First-principles data

formula; space group; method; remark; ΔHf [eV/atom]; expt.
tetragonal ordered Mg0.5Zn0.5Ge0.5Si0.5P2; I-4; DFT-LDA; -; -0.30; -
orthorhombic Na2PdPtP2S8; Fmmm; MACE-MPA-0 (machine-learned potential); -; -0.56; -
monoclinic ordered Ga0.25Sc0.25In0.5N; C2/m; r²SCAN+D3(BJ)-ATM; -; -0.55; -
orthorhombic RuPt; Pmma; r²SCAN; -; 0.10; -
orthorhombic K5H4I; Immm; LAK; doubtful: it includes the strain energy of another functional's geometry; -0.55; -
Cd3Mg2Se2Te3; R3m; r²SCAN+D3(BJ); -; -0.81; -
TaCu3; P4/mmm; PET-OMat-S (machine-learned potential); doubtful; 0.36; -
rhombohedral CaAg2Ga; R-3m; r²SCAN-L; -; -0.22; -
tetragonal ordered W0.5Mo0.5Si0.25Ge1.75; I4mm; r²SCAN+rVV10; doubtful: it includes the strain energy of another functional's geometry; -0.05; -
monoclinic TiAg2In; P2/m; HSE; -; 0.04; -
orthorhombic YNaSSe; Cmmm; r²SCAN; -; -1.97; -
monoclinic ordered CuIn0.5Ga0.5O2; C2/m; DFT-LDA; doubtful: it includes the strain energy of another functional's geometry; -1.43; -
rhombohedral PdPt2Sb2; R-3m; HSE; -; -0.56; -
orthorhombic ordered ReSTe0.5Se0.5; Imm2; HSE; -; -0.51; -
monoclinic gallium(III) telluride; Cc; OFR2; -; -0.34; Ga2Te3 (α, F-43m): formation enthalpy -239 kJ/mol
cubic IrCu2Al; F-43m; r²SCAN; -; -0.34; -
TiMoPtAl5; Pmm2; PET-OMat-S (machine-learned potential); -; -0.49; -
trigonal Hg3STe2; P3m1; GGA-PBEsol; -; -0.13; -
monoclinic ordered Cd0.5Mg0.5S0.5Se0.5; Cm; r²SCAN; -; -1.18; -
Ba3SrPd4Ag2; C2; GAM; -; -0.32; -
cubic lanthanum trialuminide; Pm-3m; MS2; doubtful: it includes the strain energy of another functional's geometry; -0.33; LaAl3 (P63/mmc): formation enthalpy -176 kJ/mol (powder, direct calorimetry)
rhombohedral KNaLiSb; R3m; r²SCAN; -; -0.59; -
LaMo2Si2N; I4/mmm; r²SCAN; -; -0.67; -
hexagonal PdGa5; P-62m; r²SCAN+D3(BJ)-ATM; -; -0.06; -